Within PET-OMAD-S+D3(BJ) (machine-learned potential), Na₃Cl₂I in P3̄m1, no. 164 is found to have a lowest optical-branch frequency at the BZ center (negative for an imaginary mode) of 68.98 cm-1.

Within PW91, Te_Br in a sheet of Ca₂CuO₂Br₂ (1 in 8) (remark: doubtful) is found to have an electronic DOS in a window of about ±0.4 eV centered on the Fermi energy of 0.242 states/eV per atom.

Within HSE06, P_Se (next to 2 Mo and 1 W) in a sheet of W₂MoS₄Se₂ (1 in 6) (remark: doubtful: the cells may be in different spin or electronic states, so their differences needn't come from the stated change) is found to have a computed widest band gap in the vicinity of the Fermi level of 2.086 eV, a total spin moment m_s of the cell of 0.000 μB and a max. atomic spin moment m_s of 0.000 μB.

Cs₂SiAs₂ in Ibam, no. 72 was studied in PBEsol, where its volume equals 34.9 Å3/atom. When Cs2SiAs2 (Ibam) is measured, the volume is 35.06 Å³/atom (diffraction).